First-principles data

Formula, Symmetry, Method, Volume [Å³ per atom], lab value
Ti, Im-3m, r²SCAN, 17.2, "volume 17.68 Å³/atom (298 K, diffraction)"
ordered AlP0.5As0.5, #115, PET-OMAD-S (machine-learned potential), 21.6, -